cubic perovskite caesium magnesium fluoride was studied in DFT (r2SCAN), where its formation energy equals -3.46 eV per atom.
Within DFT (r2SCAN), Sr2MgMoO6 (strontium magnesium molybdenum oxide) (Fm-3m, No. 225) is found to have a volume of 12.3 Å³ per atom. In experiments on Sr2MgMoO6 (P-1), the volume is 12.27 Å³/atom (diffraction).
CsRb2LuF6 (P21/c) was studied in DFT (r2SCAN), where its formation energy equals -3.55 eV per atom.
RbBe2F5 (C2, No. 5) was studied in DFT (r2SCAN), where its density equals 2.93 g/cm³, its energy above competing phases equals -10 meV/atom and its cohesive energy equals 5.03 eV/atom.
LuBi2O4I (P4/mmm, No. 123) was studied in G0W0 from r2SCAN (with r2SCAN's spin-orbit coupling added), where its calculated least direct gap by G0W0 with spin-orbit coupling equals 2.58 eV and its calculated excess of the least direct gap over the band gap by G0W0 with spin-orbit coupling equals 0.32 eV.
Within DFT (r2SCAN), Ba3Hf2O7 (I4/mmm, No. 139) is found to have a volume of 15.8 Å³ per atom.
Within DFT (r2SCAN), Li2AuGa (F-43m) is found to have a width of the clear window above the lowest plasmon of 0.00 eV, a width of the hyperbolic range of photon energy of 0.00 eV, a chroma C* of 9, a lightness L* of 95, a redness a* of -3 and a yellowness b* of 9.
SrCuAl2Si (I4mm) was studied in linear response in PBEsol, where its electron-phonon coupling λ equals 0.21.